With r2SCAN, we obtain for As substituting for Te (site 2 of 3) in In4HgTe3 [P2/c] (1 in 12) a N(E) within ~0.4 eV of EF of 0.348 states/eV per atom. With HSE06, we obtain for a (11-20)-oriented rhombohedral InCdPS surface [R3m, rhombohedral] (6.2-Å-thick slab) a γ_surf of 0.57 J/m². Calculations on a Ni atom occupying a Si lattice site (site 1 of 2) in orthorhombic B3Si [Imma, orthorhombic] (1-in-8 replacement) with WC (remark: doubtful: the moment doesn't fit the electron count, so bands are partly filled on this k-mesh) yield a cell spin magnetic moment of 1.576 μ_B and a largest on-site spin moment of 0.601 μ_B. In experiments on bulk Fe (Im-3m), the band gap is 0 eV (a metal, no gap). With MGGAC, we obtain for a (11-20)-oriented hexagonal Fe surface [P6/mmm, hexagonal] (7.6-Å-thick slab) a calculated bandgap of 0.00 eV. Calculations on a Zn atom occupying an Al lattice site in tetragonal Al2Ru3Mo [P4/mmm, tetragonal] (1-in-8 replacement) with r2SCAN+rVV10 yield a N(E) within ~0.4 eV of EF of 0.630 states/eV per atom. With HSEsol, we obtain for tetragonal AlPtCa [P4/nmm, tetragonal] a N(E) within ~0.4 eV of EF of 0.379 states/eV per atom. With vdW-DF-cx, we obtain for a (11-20)-oriented trigonal Cu3NiCo2 surface [P3m1, trigonal] (7.4-Å-thick slab) a work function Φ of 4.31 eV. Calculations on Bi substituting for Mo (next to 6 S) in NbMo3S7Se [Pm] (1 in 6) with r2SCAN+D3(BJ) yield an energy of substitution of 5.24 eV. With r2SCAN, we obtain for monoclinic GaIn2P2Sb [Cm, monoclinic] a unit cell dimension b of 12.57 angstrom, a mass density of 5.030 g/cm³, a mean NN distance of 2.478 angstrom and a Ga–neighbour distance averaged over the 4 closest atoms of 2.499 angstrom. Calculations on monoclinic ordered BiSe0.5S1.5 [Cm, monoclinic] with PET-OMAD-S+D3(BJ) (machine-learned potential) yield a cell volume per atom of 22.5 A^3/atom. Calculations on a (11-20)-oriented trigonal Sn2NiAuPd surface [P3m1, trigonal] (8.7-Å-thick slab) with r2SCAN yield a work function Φ of 4.61 eV. Calculations on the (010) surface of ZrTiTe3 [P21/m] (9.5 Å film) with HSE06 yield a N(E) within ~0.2 eV of EF of 0.296 states/eV per atom. With HSE06, we obtain for a (010)-oriented monoclinic SrCO3 surface [P2_1/m, monoclinic] (7.6-Å-thick slab) an electron affinity of 1.60 eV. Calculations on a neutral Cl-on-In antisite in rhombohedral InCu2TlCl6 [R-3, rhombohedral] (40 atoms/cell) with LDA (remark: doubtful: the moment doesn't fit the electron count, so bands are partly filled on this k-mesh) yield a cell spin magnetic moment of 0.660 μ_B and a largest on-site spin moment of 0.060 μ_B. With PBEsol, we obtain for a (100)-oriented monoclinic AgPdF4 surface [C2/m, monoclinic] (3.6-Å-thick slab) a γ_surf of 0.15 J/m². Calculations on trigonal K6O2Se [P-31m, trigonal] with PBEsol yield a polycrystalline shear modulus in the Voigt-Reuss-Hill approximation of 7.19 GPa, a Young's modulus (Voigt–Reuss–Hill average) of 18.84 GPa, a stiffness matrix element C11 of 27.41 GPa, a stiffness matrix element C12 of 13.51 GPa and a stiffness matrix element C13 of 11.87 GPa.